Calculated properties

formula	symmetry	theory	mean atomic volume [Å^3/atom]	experiment
YMg5	P4/mmm	r²SCAN	24.2	-
CuSbAsTe	#166	r²SCAN+rVV10	25.9	-
ABW-type CsAlSiO₄	-	r²SCAN	16.4	volume 16.22 Å³/atom (diffraction)
ordered Hf₀.₅Ti₀.₅Ni₂Al	#187	r²SCAN	13.6	-